When tetragonal O₆Pb₂SnTi (space group P4/mmm) is calculated with rSCAN (remark: doubtful: it includes the strain energy of another functional's geometry), the E_form is -2.11 eV atom⁻¹.

When orthorhombic Bi₂Y (space group Cmcm) is calculated with LDA (remark: doubtful), the near-Fermi-level density of states (DOS, window half-width ≈ 0.2 eV) is 0.515 states/eV per atom.

We ran r²SCAN on orthorhombic Hf₂O₆SnSr (space group Amm2) (remark: doubtful) and found that its electron effective mass is 1.01 m_e.

When trigonal O₂Ti (space group P3₂21) is calculated with PBEsol, the E_form is -3.01 eV atom⁻¹. As measured, O2Ti (phase not stated) has a formation enthalpy of -944.7 kJ/mol, or -3.264 eV/atom (298 K).

We ran r²SCAN on Nb2SSe3 (space group P-6m2) (+0.5% biaxial strain in the (0001) plane) (remark: doubtful) and found that its near-Fermi-level density of states (DOS, window half-width ≈ 0.4 eV) is 0.693 states/eV per atom.

When hexagonal Ag₃Cd₂In₃ (space group P6̄m2) is calculated with PET-MAD-S 1.6 (machine-learned potential), the Voigt–Reuss–Hill shear modulus is 15.41 GPa, the E_VRH is 42.59 GPa, the elastic stiffness constant C11 is 74.22 GPa, the elastic stiffness constant C12 is 54.11 GPa, the elastic stiffness constant C13 is 47.26 GPa and the elastic stiffness constant C33 is 99.63 GPa.

We ran PBEsol on Ni3Sn4 (space group C2/m) (+1.6% biaxial strain in the (010) plane) and found that its cell volume per atom is 17.7 Å3/atom. When unstrained Ni3Sn4 (C2/m) is measured, the volume is 17.86 Å³/atom (diffraction).

We ran HSE06@PBE on a two-dimensional (2D) nanosheet of Br₄HgZn and found that its ionisation energy is 7.49 eV.

We ran MACE-MPA-0 (machine-learned potential) on orthorhombic FeMnNi₂ (space group Pmmm) (remark: doubtful: it relaxed to a cell whose proportions differ from the given one's by over 8%) and found that its cell volume per atom is 11.6 Å3/atom.

We ran PBE on monoclinic Ag₄Br₅Na (space group C2/m) ((001)-plane biaxial strain: +2.4%, cell clamped out of plane) and found that its calculated Eg (direct) is 1.285 eV.

We ran PBEsol on tetragonal HfS₄Zr (space group P4̄m2) and found that its lowest zone-centre optic mode frequency (negative when imaginary) is -63.37 cm-1.

We ran PET-OMAD-S (machine-learned potential) on trigonal Ge₃S₂Se (space group P3̄m1) and found that its cell volume per atom is 19.8 Å3/atom.